DFT results

| compound | space group | system | method | remark | result | observed |
|---|---|---|---|---|---|---|
| potassium copper indium selenide (K2CuIn3Se6) | C2/c, no. 15 | - | PBE0 | - | computed lowest direct bandgap 2.50 eV | - |
| C15 Pt2Ce | - | - | GGA-PBE | - | unit-cell edge length a 7.770 Å | a = 7.73 Å (MgCu2 type (C15), X-ray diffraction) |
| AgCd2GaS4 | Pmn21 | on the r2SCAN structure | PBE0 | - | computed band gap E_g 2.88 eV | band gap 2.28 eV (single crystal, 297 K, optical absorption edge) |
| chalcopyrite CuAlS2 | I-42d | - | r²SCAN0 | - | computed lowest direct bandgap 4.12 eV | band gap 3.49 eV (chalcopyrite, 300 K, direct, electroreflectance) |
| orthorhombic GaLaO3 | Pnma, no. 62 | - | r²SCAN+D4 | - | bulk modulus B 184 GPa | bulk modulus 165 GPa (second-order Birch-Murnaghan fit to published V-P data) |
| Ba5In4Te4S7 | Imm2 | on the r2SCAN+rVV10 structure | G0W0@r²SCAN | - | computed lowest direct bandgap 2.60 eV | band gap 2.13 eV (optical absorption edge) |
| lanthanum nickel oxide (La4Ni3O10) | Cmce, no. 64 | - | BLYP | in its own antiferromagnetic order | magnetization M 0.00 Bohr magnetons per atom | - |
| zinc-blende GaAs | F-43m | on the r2SCAN structure | HSE06 with spin-orbit coupling | - | computed band gap E_g 1.24 eV | band gap 1.42 eV (300 K, bulk) |
| Ti3SiC2 | P63/mmc | - | vdW-DF2 | - | ΔH_f -0.70 eV/atom | - |
| cerium nitride (CeN) | Fm-3m, no. 225 | - | B3LYP | - | unit-cell edge length a 5.247 Å | a = 5.02 Å (NaCl type) |
| Pt | Fm-3m, no. 225 | - | OFR2 | - | stiffness matrix element C33 343 GPa; stiffness matrix element C44 61.3 GPa; stiffness matrix element C66 61.3 GPa | C44 76.5 GPa (fcc) |
| LiCrGe2O6 | P21/c | - | PBE+U | - | magnetization M 0.30 Bohr magnetons per atom | - |
| C14 ScFe2 | P63/mmc | - | GGA-PBEsol | - | magnetization M 0.78 Bohr magnetons per atom | net moment 0.967 μB/atom (at 4.2 K, by magnetometry) |
| NbBr5 | P-1 | on the r2SCAN+rVV10 structure | DD-RSH-CAM with spin-orbit coupling | - | computed band gap E_g 3.06 eV | NbBr5 (phase not stated): band gap 2.0 eV |
| intermetallic LuAu2 | I4/mmm, no. 139 | - | r²SCAN | - | volume 19.9 Å³/atom | - |
| fluorite-type LaH2 | Fm-3m | - | revPBE | - | magnetization M 0.00 Bohr magnetons per atom | - |
| cubic TiEuO3 | - | - | HSE06+D3 | - | stiffness matrix element C33 393 GPa; stiffness matrix element C44 125 GPa; stiffness matrix element C66 125 GPa | C44 116.3 GPa (cubic perovskite, single crystal, 288 K, resonant ultrasound spectroscopy) |
| ZnWO4 | P2/c | - | DFT-LDA | - | computed band gap E_g 2.81 eV | - |
| europium gold antimonide (EuAuSb) | P63/mmc, no. 194 | - | HSE | - | unit-cell edge length a 4.707 Å; length of lattice vector c 8.623 Å | a = 4.669, c = 8.486 Å |
| YAuGe | P63mc | - | GGA-PBEsol | - | ΔH_f -0.91 eV/atom | - |
| intermetallic TiFe | Pm-3m, no. 221 | - | GGA-PBE | - | bulk modulus B 194 GPa | - |
| TeCl4 | C2/c | - | PBE0 | it relaxed far from the starting structure | unit-cell edge length a 18.659 Å; unit-cell edge length b 10.589 Å; length of lattice vector c 17.476 Å; interaxial angle β 114.04 degrees | - |
| beryllium aluminum oxide (BeAl6O10) | P21/c, no. 14 | - | r²SCAN+D3 | - | volume 8.6 Å³/atom | - |
| IrO2 | P42/mnm | - | SCAN | - | ΔH_f -0.97 eV/atom | formation enthalpy -57.4 kcal/mol (298 K) |